Calculated properties

LaBiCu₂S₄ [Pm] by DFT-HSE06 → calculated band gap 1.87 eV
BaGa2SnSe6 [P1] by GW (G0W0@r²SCAN) → calculated band gap 2.92 eV; vs measured: BaGa2SnSe6 (trigonal, R3): band gap = 1.95 eV
ZnSc₂S₄ [Fd3̄m], start: r²SCAN by GW (G0W0@r²SCAN) → calculated band gap 2.08 eV; vs measured: optical gap = 2.1 eV (at 300 K, by optical measurement)
Ba₂OsH₆ [Fm3̄m] by DFT-HSE06 → calculated band gap 3.11 eV
YI3 [R-3] by DFT-HSE06 → calculated band gap 3.79 eV
CaPbF₄ [Fd3̄m] by an optimally tuned hybrid with spin-orbit coupling → calculated band gap 7.49 eV
RuZn3 [I4/mmm] by DFT-r2SCAN → calculated band gap 0.00 eV
BSeBr [P21] by DFT-HSE06 → calculated band gap 2.52 eV
TlErP₂Se₆ [P2₁] by DFT-HSE06 (remark: 4f levels left out) → calculated band gap 2.06 eV; vs measured: band gap = 2.13 eV (powder, diffuse reflectance)
RbTl₂GaF₆ [Fm3̄m] by DFT-r2SCAN → calculated band gap 5.06 eV
SnBrF [Pnma] by DD-RSH-CAM with spin-orbit coupling → calculated band gap 4.46 eV
PbMoO4 [Pmn21] by DFT-r2SCAN → calculated band gap 3.84 eV
CsUO3Cl [P21/m] by DFT-HSE06 → calculated band gap 3.83 eV
Ni2BeH [I-4m2] by DFT-r2SCAN → calculated band gap 0.00 eV
TcRh₂ [Cmcm] by DFT-PBEsol → calculated band gap 0.00 eV
Mg2Ga2O5 [C2/m] by DD-r²SCANH with spin-orbit coupling → calculated band gap 5.51 eV
Ti₂TaCuCd [I4mm] by DFT-r2SCAN → calculated band gap 0.00 eV
Mg(ClO2)2 [C2/m] by DFT-HSE06 → calculated band gap 3.49 eV
BaPbW₂O₈ [I4̄] by DD-r²SCANH with spin-orbit coupling → calculated band gap 5.63 eV
CsHfF₅ [Cmm2] by DFT-r2SCAN → calculated band gap 6.43 eV
BaCoGe₂O₆ [Pmmm] by r²SCAN+U → calculated band gap 0.00 eV
NaCdO(OH) [Cmcm] by r²SCAN+rVV10 → calculated band gap 0.82 eV
CaRuB₄ [Cmmm] by DFT-r2SCAN → calculated band gap 0.00 eV
CaClF₃ [Amm2] by DFT-HSE06 → calculated band gap 4.43 eV
TlGaO2 [R32] by DFT-HSE06 → calculated band gap 3.32 eV
Tl₃ReO₅ [I4mm] by G0W0 with spin-orbit coupling → calculated band gap 3.09 eV
Na₂MgTiS₄ [I4̄] by DD-r²SCANH → calculated band gap 4.41 eV
CsNi2Te2 [I4/mmm] by r²SCAN+rVV10 → calculated band gap 0.00 eV
SrPbI₄ [Pmc2₁] by DFT-HSE06 → calculated band gap 3.25 eV
ordered Ga₀.₅Al₀.₅IBr [Fmm2] by r²SCAN+D4 → calculated band gap 3.68 eV
magnesium indium telluride [I4̄], start: r²SCAN by GW (G0W0@r²SCAN) → calculated band gap 2.37 eV
KAlTe₂ [I4̄2d] by DFT-HSE06 → calculated band gap 2.97 eV